- Ti2SnSSe5 (space group P3m1): r2SCAN+D3(BJ) volume per atom 23 Å³ per atom
- tetragonal In-Lu-Ga compound In3Lu4Ga (space group P4/mmm, No. 123): DFT (PBEsol) volume per atom 23 Å³ per atom
- Cu2CdGeS2Te2 (space group Ama2): DFT (PBEsol) volume per atom 23 Å³ per atom
- Ba3SrCu4O8 (space group Cm): MACE-MPA-0 (machine-learned potential) volume per atom 16 Å³ per atom
- L12 YAl3: PET-OMAD-S (machine-learned potential) volume per atom 19 Å³ per atom
- tetragonal Sr-Zn-Al compound Sr2Zn3Al5 (space group P-4m2, No. 115), (110) biaxial strain, ε = +3%: DFT (PBEsol) volume per atom 21 Å³ per atom
- rhombohedral CB4Cl6O (space group R3m, No. 160): DFT-LDA volume per atom 19 Å³ per atom [measured: volume = 22.69 Å³/atom (292 K, diffraction)]
- monoclinic C7H3F2As (space group P21/m, No. 11), P = 2 GPa: rVV10 volume per atom 12 Å³ per atom
- hexagonal niobium chromium germanide (NbCr6Ge6) (space group P6/mmm, No. 191): DFT (PBEsol) volume per atom 13 Å³ per atom
- CaCu2ZrS4 (space group I222), at 3 GPa: DFT (PBEsol) volume per atom 18 Å³ per atom
- rhombohedral Ru-Co compound Ru6Co (space group R-3m, No. 166), P = 1.5 GPa: PET-OMat-S (machine-learned potential) volume per atom 14 Å³ per atom
- monoclinic scandium manganese oxide (ScMnO3) (space group P21/c, No. 14): r2SCAN meta-GGA (remark: not the ground state) volume per atom 10 Å³ per atom
- MgCdZnS3 (space group P63mc): r2SCAN meta-GGA volume per atom 22 Å³ per atom
- tetragonal Rb2TeO2F4 (space group I4/m, No. 87): SevenNet-l3i5 (machine-learned potential) volume per atom 21 Å³ per atom
- triclinic C4N5Te3 (space group P-1, No. 2), P = 4.5 GPa: rVV10 volume per atom 14 Å³ per atom
- rhombohedral cadmium mercury magnesium selenide (CdHg3MgSe5) (space group R3m, No. 160), P = 1.5 GPa: r2SCAN meta-GGA volume per atom 28 Å³ per atom
- monoclinic iron mercury oxide (FeHgO) (space group C2/m, No. 12), AFM, alternating (010) planes: DFT (PBEsol) (remark: doubtful: the cells may differ in a second way, such as a distortion that only some of them made, so their differences needn't come from the stated change) volume per atom 16 Å³ per atom
- trigonal Nb-Au-Cd compound Nb2Au4Cd3 (space group P-3m1, No. 164): SOGGA volume per atom 18 Å³ per atom
- cubic Y-Mg-Al compound YMgAl4 (space group F-43m, No. 216): SevenNet-0 (machine-learned potential) volume per atom 19 Å³ per atom
- hexagonal scandium yttrium nitride (Sc3YN2) (space group P63/mmc, No. 194), P = 8 GPa: r2SCAN meta-GGA volume per atom 16 Å³ per atom
- monoclinic Ca-Ni-Cd compound Ca4Ni4Cd (space group C2/m, No. 12): MACE-MPA-0 (machine-learned potential) volume per atom 22 Å³ per atom
- Ti3Si5Ge (space group C2): r2SCAN+SOC volume per atom 14 Å³ per atom
- CdZnO2 (space group P3m1), +1% uniaxial strain along [1-100]: MACE-MPA-0 (machine-learned potential) volume per atom 15 Å³ per atom
- SiSn (space group P63mc): DFT (PBEsol) volume per atom 27 Å³ per atom